MgMnCu4H (F-43m, cubic) by r²SCAN -> magnetic moment 0.6 μB per atom
YHBr2 (P6_3/mmc, hexagonal) by r2SCAN+rVV10 -> formation energy -1.8 eV per atom
Li3AlCrN4 (I-4) by r²SCAN -> formation energy -0.8 eV per atom
TaTe2 (P-3m1, trigonal) by r2SCAN+D4 -> volume 28 Å³ per atom; vs observed: TaTe2 (C2/m): volume = 26.32 Å³/atom (diffraction)
Rb3Pt4Tl3 (Cmmm, orthorhombic) by r²SCAN -> formation energy -0.2 eV per atom
BaLaMnFeO6 (P4/nmm, tetragonal) by r²SCAN -> magnetic moment 0.0 μB per atom
Pt4AlSi (P4/mmm, tetragonal) by r²SCAN -> magnetic moment 0.0 μB per atom
GdPd2Si2 (I4/mmm, tetragonal) by r²SCAN -> density 8.25 g/cm³, energy above competing phases -79 meV/atom, cohesive energy 5.27 eV/atom, states at Fermi level 0.43 per eV per atom
KLaTi2O6 (I-42m, tetragonal) by HSE06 -> formation energy -3.1 eV per atom
P2S19 (R3, rhombohedral) by r2SCAN+D4 -> volume 30 Å³ per atom
YTi3N5 (Cm, monoclinic) by r²SCAN -> density 4.44 g/cm³, energy above competing phases 148 meV/atom, cohesive energy 6.32 eV/atom
Rb3AgTe2 (R-3c, rhombohedral) by HSE06 -> calculated band gap 2.7 eV
Na2GeIrO6 (P2_1/c, monoclinic) by r²SCAN -> volume 10 Å³ per atom
LuAl(BO3)2 (R-3, rhombohedral) by r²SCAN -> formation energy -3.1 eV per atom
BaV3S6 (P-31m, trigonal), double counting: fixed, kelvin: 600 by PBEsol+DMFT at 600 K with a fixed double counting, paramagnetic -> paramagnet's gap by DMFT 0.0 eV, mass enhancement by DMFT 2.5, electronic heat capacity coefficient γ by DMFT, per formula unit 44.0 mJ/(mol K²), paramagnet's largest lasting local moment along one axis by DMFT 1.4 μB, largest instantaneous local moment along one axis by DMFT 2.15 μB
ordered Li4Sn0.5Si0.5 (P4/m, tetragonal), element: Li by r²SCAN -> binding energy of the loosest Li atom 0.59 eV, voltage for the loosest Li atom 0.59 V, volume that the loosest Li atom takes up 6.6 Å³, change of the cell's net moment with one Li atom removed 0.00 μB
Sr4HgCdSn2 (P4/mmm, tetragonal) by r²SCAN -> volume 33 Å³ per atom
ThTiGeO6 (Cm, monoclinic) by HSE06 -> volume 13 Å³ per atom
Cs2SrF4 (I4/mmm) by HSE06 -> calculated least direct gap 7.65 eV, density 4.18 g/cm³
tetragonal LaOCl by r2SCANh -> magnetic moment 0.0 μB per atom
CoTe2 (P-3m1) by r2SCAN+rVV10 -> volume 22 Å³ per atom; vs observed: CoTe2 (Pnnm): volume = 21.60 Å³/atom (diffraction)
GdMo2BeB5 (P6_3/mmc, hexagonal) by r²SCAN -> density 7.68 g/cm³, energy above competing phases 91 meV/atom, cohesive energy 6.02 eV/atom, states at Fermi level 0.27 per eV per atom
CsPdO2 (Cmcm) by r²SCAN -> density 4.68 g/cm³, energy above competing phases 25 meV/atom, cohesive energy 3.58 eV/atom, states at Fermi level 0.17 per eV per atom
LiSmSe2 (I4_1/amd, tetragonal) by PBE -> density 5.30 g/cm³, energy above competing phases 14 meV/atom
delafossite AgFeO2 (R-3m, rhombohedral) by r2SCAN+U -> volume 12 Å³ per atom; vs observed: volume = 12.39 Å³/atom (diffraction)
NaMnF4 (P2/c) by r2SCAN+U+rVV10 -> volume 12 Å³ per atom; vs observed: NaMnF4 (P21/c): volume = 12.78 Å³/atom (diffraction)
orthorhombic CsPbBr3 by r2SCAN+rVV10 -> shear modulus 9 GPa, Young's modulus 23 GPa; vs observed: Young's modulus = 15.8 GPa
Rb2O2 (I4_1/amd, tetragonal) by r²SCAN -> magnetic moment 0.0 μB per atom
θ-TaN by r²SCAN -> density 15.03 g/cm³, cohesive energy 7.71 eV/atom, states at Fermi level 0.027 per eV per atom; vs observed: TaN (hexagonal, P-62m): cohesive energy = 7.8 eV per atom (atomization enthalpy at 298 K, thermochemical cycle); TaN (phase not stated): density = 14.1 g/cm³ (X-ray density)
Ta2BS2 (P-3m1, trigonal) by r2SCAN+rVV10 -> density 8.77 g/cm³, energy above competing phases 59 meV/atom, cohesive energy 6.89 eV/atom, states at Fermi level 0.26 per eV per atom
KIOF4 (P4/n, tetragonal) by G₀W₀@r2SCAN (with r2SCAN's spin-orbit coupling added) -> calculated least direct gap by G0W0 with spin-orbit coupling 8.78 eV, calculated excess of the least direct gap over the band gap by G0W0 with spin-orbit coupling 0.04 eV
LiBeAs (R3m) by HSE06 -> calculated least direct gap 2.60 eV